DFT results

Crystal	Space group	Case	Method	Remark	Result	experiment
α-Li2IrO3	C2/m	(010) surface, 8.4 Å film	HISS+SOC	-	theoretical band gap 1.48 eV	bulk Li2IrO3 (C2/m): band gap = 0.34 eV (optical conductivity onset)
Y4FeZn3	P4/mmm	Ga substituting for Zn (14-fold site), 1 in 12	HSE06	doubtful: the cell isn't fully relaxed	density of states within about 0.4 eV of the Fermi level 0.623 states/eV per atom; spin polarisation near the Fermi level -5.36 %; net spin moment of the cell 5.824 μB; largest spin moment on one atom 2.855 μB	-
Cu<sub>2</sub>Ni<sub>2</sub>Co (0001)	P-3m1	10.2 Å thick film	HSE06	doubtful: it includes the strain energy of another functional's geometry	surface energy 0.85 J/m2	-
In<sub>2</sub>Te (001)	C2/m	6.2 Å thick film	optPBE-vdW	-	work function 3.80 eV	-
Bi<sub>2</sub>Rh (001)	P2<sub>1</sub>/c	6.2 Å thick film	r²SCAN+D3(BJ)-ATM	-	work function 3.86 eV	-
Ge<sub>2</sub>Bi<sub>2</sub>Se<sub>5</sub> (010)	Cm	5.7 Å thick film	r2SCAN	-	ionization energy 4.85 eV	-
AlFe<sub>3</sub>	Fm-3m	-	PBEsol	-	lattice constant a 5.659 Å	a = 5.78 Å (face-centred cubic)
KPtF6	R-3m	(11-20) surface, 7.6 Å film	r²SCAN+D3(BJ)+SOC	-	surface energy 0.18 J/m2	-
AgInSe2	C2/m	-	r2SCAN	-	density of states within about 0.4 eV of the Fermi level 0.276 states/eV per atom	-
Al<sub>4</sub>Ni<sub>3</sub>Pt (100)	I4/mmm	8.2 Å thick film	r2SCAN	-	work function 4.81 eV	-
Cd<sub>6</sub>S<sub>5</sub>Se	Pmmm	I<sub>S</sub> (site 3 of 3), 1 out of 20	MACE-MPA-0 (machine-learned potential)	-	substitution energy 0.20 eV	-
TlHfSe2Cl	P21/m	-	WC	doubtful: it includes the strain energy of another functional's geometry	energy of formation -1.20 eV/atom	-